At the PET-MAD-S 1.6 (machine-learned potential) level, trigonal scandium gallium aluminum nitride ScGaAlN3 in P3m1, trigonal ((0001) in-plane biaxial strain of +0.75%) shows a strain energy of 1.989 meV/atom and an average in-plane normal stress (+ tensile, − compressive) of 4.359 GPa.
According to HISS, trigonal Ba2Cd2O2SeTe in P3m1, trigonal (keeping the Ba2Zn2O2SeTe lattice) has a calculated band gap E_g of 2.24 eV.
At the DFT-HSE06 level, rhombohedral Al3InP2Sb2 in R3m, rhombohedral shows a lattice parameter a of 4.193 Å, a unit cell dimension c of 41.02 Å, a density ρ of 3.998 g/cm^3, a mean nearest-neighbor separation of 2.483 Å, a shortest Al–neighbor distance in the first coordination shell of 2.359 Å and a maximum first-shell Al–neighbour separation r_max of 2.654 Å.
Experiment gives V (Im-3m) a volume of 13.83 Å³/atom (diffraction). At the AM05 level, cubic vanadium (V) in Fd-3m, cubic shows an atomic volume of 13.3 Å^3/atom.
At the DFT-PBEsol level, orthorhombic V-Ni compound V5Ni in Cmmm, orthorhombic shows an atomic volume of 12.5 Å^3/atom.
According to r2SCAN+D3(BJ), rhombohedral germanium phosphide (GeP) in R-3m, rhombohedral has a density of electronic states g(E) within roughly 0.2 eV on either side of the Fermi level of 0.035 states/eV per atom.
At the DFT-r2SCAN level, orthorhombic titanium indium nitride Ti3InN in Pmmm, orthorhombic shows an E_form of -1.00 eV/atom.
At the DFT-PBEsol level, monoclinic CClLaN2 in P21/m, monoclinic shows a calculated band gap E_g of 3.27 eV.